Simulation summary

PBE gives rhombohedral PbSn (R-3m) (+1.5% (10-10) biaxial strain) a cell length a of 3.426 Å, a cell parameter along the c axis of 17.55 Å, a crystallographic density Dx of 8.938 g/cc, a nearest-neighbor distance averaged over all atoms of 3.426 Å, a shortest bond length from Sn to its first coordination sphere of 3.426 Å and a d_max from Sn to its first coordination shell of 3.593 Å.
SevenNet-l3i5 (machine-learned potential) gives rhombohedral ordered ZnSn0.5Si0.5O3 (R3) a c44 of 10.78 GPa and a ν (Hill average) of 0.386.
PET-MAD-S 1.6 (machine-learned potential) gives monoclinic ordered HgS0.5Se0.5 (Cm) a formation energy of -0.24 eV per atom.
PBE predicts that SrCaCr2O5 (Pmmm) (remark: not the ground state) has a DOS near EF (about ±0.2 eV) of 0.655 states/eV per atom, a spin polarization P close to the Fermi level of 90.23 % and a largest single-site spin moment (m_max) of 2.104 μ_B.
r2SCAN gives A15 Ta3Ge (Pm-3n) a V/N of 17.1 Å³/atom.
GW (G0W0@PBE) predicts that monoclinic Ge3HfO8 (P2/m) has a calculated minimum vertical band gap of 3.445 eV.
PBE gives monoclinic ordered Mg0.5Zn0.5O (Pm) (-1% (010) biaxial strain) a harmonic mean of the directional hole effective masses of 0.974 m₀, a strain energy of 1.113 meV per atom and an average in-plane normal stress (+ tensile, − compressive) of -1.402 GPa.
PBEsol predicts that trigonal CaCd2P2 (P-3m1) (-1.6% uniaxial strain parallel to [11-20]) has a strain energy of 2.023 meV per atom and an axial stress under uniaxial loading (tensile positive) of -1.748 GPa.
PET-MAD-S 1.6 (machine-learned potential) predicts that trigonal Ga2AlSb3 (P3m1) (-1% (10-10) biaxial strain) (remark: without LO-TO splitting) has a top zone-centre optical mode of 334 cm-1.
PBE predicts that CsCl-type NiMn (remark: without LO-TO splitting) has a top zone-centre optical mode of 246 cm-1.
MACE-MPA-0 (machine-learned potential) gives GaBN2 (P3m1) (-0.8% biaxial strain in the (0001) plane) a V/N of 8.5 Å³/atom.
PET-OMat-S (machine-learned potential) gives rhombohedral lithium hexachloroniobate (R-3) (-2.4% uniaxial strain parallel to [0001]) a strain energy of 1.157 meV per atom and an axial stress under uniaxial loading (tensile positive) of -0.601 GPa.
r2SCAN predicts that half-Heusler ScNiSb has a ν (Hill average) of 0.231, a polycrystalline longitudinal sound velocity of 5.639 km s⁻¹, a polycrystalline transverse sound velocity of 3.338 km s⁻¹ and a Debye temperature ΘD from the average sound velocity of 414.7 K.
PBE gives Li2PdIn (F-43m) (on the lattice of Li2PdAl) (remark: without LO-TO splitting) a top zone-centre optical mode of 434 cm-1.
PBE gives rhombohedral Ga3ScO6 (R3) a harmonic mean of the directional hole effective masses of 2.078 m₀.
GW (G0W0@PBEsol) predicts that alpha-germanium(II) selenide (Pnma) (uniaxial [001] strain of -4.5%, laterally clamped) has a calculated energy band gap of 0.33 eV. Experimentally, unstrained GeSe (orthorhombic, Pnma) has a band gap of 1.1 eV (indirect).
r2SCAN gives tetragonal indium(II) selenide (I4/mcm) (-2% uniaxial strain parallel to [001]) a strain energy of 2.396 meV per atom and an axial stress under uniaxial loading (tensile positive) of -1.337 GPa.
WC gives hexagonal ordered Ta0.5Nb0.5Co3 (P-6m2) a DOS near EF (about ±0.2 eV) of 0.970 states/eV per atom.
rVV10 predicts that hexagonal AgInPCl (P-6m2) (under 6 GPa pressure) has a DOS near EF (about ±0.2 eV) of 0.463 states/eV per atom and an average Fermi velocity of 5.714 10⁵ m/s.
PET-MAD-S 1.6 (machine-learned potential) predicts that cubic elemental iron (Fm-3m) has a bulk modulus of 247 GPa. In the lab, Fe (Im-3m) shows a bulk modulus of 170 GPa (293 K).
PET-OMat-S (machine-learned potential) gives Al2CTe (R3m) (+1.5% shear strain between [1-100] and [0001]) a lowest ω_opt(Γ) (< 0 if imaginary) of 106.6 cm-1.
PBE predicts that monoclinic ordered In0.2Ga0.4Al0.4N (Cm) has a calculated minimum vertical band gap of 1.560 eV.
PET-OMAD-S+D3(BJ) (machine-learned potential) predicts that trigonal Mg4H2O5 (P-3m1) (+0.5% uniaxial strain parallel to [1-100]) has a strain energy of 0.171 meV per atom and an axial stress under uniaxial loading (tensile positive) of 1.303 GPa.
r²SCAN+D4 predicts that Al2Ga2P3As (Pm) (+1.6% uniaxial strain along [100], other dimensions held) has a me* of 0.27 m₀.
PBE predicts that orthorhombic ordered Cd0.5Zn0.5Se0.5Te0.5 (Pmm2) (-1.6% (100) biaxial strain) has a V/N of 29.1 Å³/atom.
PBEsol predicts that monoclinic ordered GaP0.25As0.5Sb0.25 (Pm) has a calculated energy band gap of 0.00 eV.
revPBE gives rhombohedral BiRuO3 (R3m) a DOS near EF (about ±0.2 eV) of 0.528 states/eV per atom and a largest single-site spin moment (m_max) of 0.483 μ_B.
PBEsol gives CaAgZn2 (Fm-3m) a V/N of 18.3 Å³/atom.
PBEsol gives CsCl-type VFe a net magnetic moment μ of 0.37 μB per atom. When it is measured, the net moment is 0.41 μB/atom (roughly).
LDA predicts that a two-dimensional crystal of ordered MoSe1.5Te0.5 (remark: doubtful: it includes the strain energy of another functional's geometry) has a formation energy of -0.55 eV per atom.
MACE-MPA-0 (machine-learned potential) gives orthorhombic ordered InP0.25As0.75 (Pmm2) (remark: without LO-TO splitting) a top zone-centre optical mode of 299 cm-1.
r²SCAN+rVV10 predicts that monoclinic Co2Ni3CuAl6 (Cm) (-4.5% uniaxial strain parallel to [001]) has a DOS near EF (about ±0.4 eV) of 0.467 states/eV per atom.